H4CdZnO4 (P2/m, monoclinic), atomically thin sheet, 2-layer slab by r2SCAN+D3(BJ) -> valence band maximum below the vacuum level 4.26 eV
HfVO4 (Cmmm, orthorhombic), (010) face, 10.0-Å-thick slab by PBE (remark: doubtful) -> near-E_F spin polarization 100 %
chalcopyrite-type ZnSnSb2, (110) face, 4.5-Å-thick slab by r²SCAN -> E_surf 0.46 J/m^2
alpha-GeSe (Pnma), sheet, 4 layers by PBE -> valence band maximum below the vacuum level 4.52 eV; vs experimental value: GeSe (orthorhombic layered, Pnma): ionisation energy 5.48 eV (XPS)
InSe (Pnnm, orthorhombic) by PBEsol -> mean atomic volume 25.5 Å3/atom
Ge2Si (P3m1, trigonal), +4.5% biaxial strain in the (0001) plane ({111} of the parent cubic lattice) by TPSS -> computed electronic gap between occupied and empty levels 0.000 eV
1T-PtSe2 (P-3m1, trigonal), neutral Pt antisite on the Se site, 27-atom supercell at +2.4% equibiaxial strain parallel to (0001), Se-rich growth conditions by PET-OMAD-S (machine-learned potential) (remark: doubtful: it includes the strain energy of another functional's geometry) -> formation energy 2.82 eV
CsOs2O6 (I41/amd, tetragonal), Ba at the Cs position, sublattice concentration 1/4 by PET-MAD-S 1.6 (machine-learned potential) -> ΔE_sub -2.49 eV
In3PAs2 (P3m1, trigonal), Si at the P position, sublattice concentration 1/4 by SevenNet-0 (machine-learned potential) -> ΔE_sub 0.93 eV
PtAsBr (P3m1), sheet, 2 layers by PBE+D3(BJ) -> average nearest-neighbor distance ⟨d_NN⟩ 2.547 angstrom, vertical height h between the lowest and highest atoms 9.063 angstrom, mean layer spacing 6.009 angstrom
Mg2Cd3Te5 (Cm, monoclinic), Ga at the Cd position (site 2 of 3), sublattice concentration 1/9 by SevenNet-l3i5 (machine-learned potential) -> ΔE_sub 0.45 eV
3C-SiC (F-43m) by MACE-MPA-0 (machine-learned potential) -> mixing energy relative to C and Si in the Fd-3m structure -277.9 meV per atom